Calculated properties

| Formula | Symmetry | Theory | Photon energy of Mn(II) emission [eV] |
|---|---|---|---|
| MgSe | Cmcm | a hybrid's calculation of manganese's light (HSE06 ΔSCF on r2SCAN+U's structure, scaled to measurement) | 1.74 |